DFT results

YCo2 (space group I41/amd)
functional: r²SCAN
E_f: -0.05 eV per atom

orthorhombic Ag1 Ba1 Te3 Y1 (space group Cmcm)
functional: GGA-PBE
volume: 32.9 Å³/atom
measured: volume = 31.42 Å³/atom (diffraction)

orthorhombic Bi1 Cs1 F7 Lu1 (space group Cmcm)
functional: HSE06
volume: 18.5 Å³/atom

hexagonal B6 Hf2 Ta1 (space group P63/mmc)
functional: r²SCAN
modulus of rigidity: 235.2 GPa
Young's modulus: 549 GPa

tetragonal Au1 Na1 S2 (space group P4/mbm)
functional: r²SCAN
mass density: 5.45 g/cm3
cohesive energy per atom: 3.18 eV per atom

cubic KCaBr3 (potassium calcium bromide) (space group Pm-3m)
functional: r²SCAN
total magnetic moment per atom: 0.00 μB/atom

orthorhombic Cd3 Te4 Tl2 (space group Ibam)
functional: GGA-PBE
mass density: 6.38 g/cm3
signed distance to the hull of all other phases (positive above): 63 meV atom⁻¹
cohesive energy per atom: 2.11 eV per atom

antiperovskite Mg3AsN
functional: derived from diffusion Monte Carlo on cohesion (with LDA's fixed nodes, against r²SCAN+rVV10)
DMC lowering of the cohesive energy: 0.28 eV per atom

hexagonal K1 P1 Zn1 (space group P63/mmc)
functional: r²SCAN
total magnetic moment per atom: 0.00 μB/atom

Sr3Ca3Mn4O14 (space group Cm)
functional: r²SCAN
mass density: 4.96 g/cm3
signed distance to the hull of all other phases (positive above): 31 meV atom⁻¹
cohesive energy per atom: 5.38 eV per atom

monoclinic Ca3 Cl8 Te5 Y4 (space group C2/m)
functional: r²SCAN
total magnetic moment per atom: 0.00 μB/atom

monoclinic Be1 Co1 Na2 O4 (space group Pc)
functional: r²SCAN
volume: 11.6 Å³/atom

CdSeO3 (space group Pnma)
functional: r²SCANh
E_f: -1.11 eV per atom
measured: CdSeO3 (phase not stated): formation enthalpy = -576.6 kJ/mol (298 K)

monoclinic B2 O13 Rb2 S3 (space group C2)
functional: r²SCAN
volume: 13.8 Å³/atom

MgAgAs-type LuPtSb
functional: HSE06
theoretical minimum direct energy gap: 0.53 eV

rhombohedral Bi1 Cl12 Rb4 Sb1 (space group R-3)
functional: r²SCAN+rVV10
theoretical Eg: 0.42 eV

orthorhombic MnF2·H2O (space group Amm2)
functional: r²SCAN+U+rVV10
volume: 10.0 Å³/atom

hexagonal N1 Ru1 V2 (space group P63/mmc)
functional: r²SCAN
volume: 11.1 Å³/atom

orthorhombic Au1 Cl4 Pd1 Rb1 (space group Imma)
functional: r²SCAN
total magnetic moment per atom: 0.00 μB/atom

orthorhombic Cl6 Mg1 Ni2 (space group Fdd2)
functional: r²SCAN+U
total magnetic moment per atom: 0.44 μB/atom

cubic Br4 In1 K3 (space group Pm-3m)
functional: HSE06
theoretical Eg: 2.66 eV

cubic Cs2SeBr6 (cesium hexabromoselenate) (space group Fm-3m)
functional: rev-vdW-DF2
total magnetic moment per atom: 0.00 μB/atom

tetragonal Ir6 U1 Zr1 (space group P4/mmm)
functional: r²SCAN
E_f: -0.77 eV per atom

cubic Ho3 In1 N1 (space group Pm-3m), element: F
functional: r²SCAN
remark: 4f levels left out
avg. E_bind of interstitial F: 4.93 eV per atom
volume expansion upon F insertion: 30.6 %
number of F atoms inserted per formula unit: 2
E_hull of the F-filled phase (that phase excluded from the hull): 245 meV atom⁻¹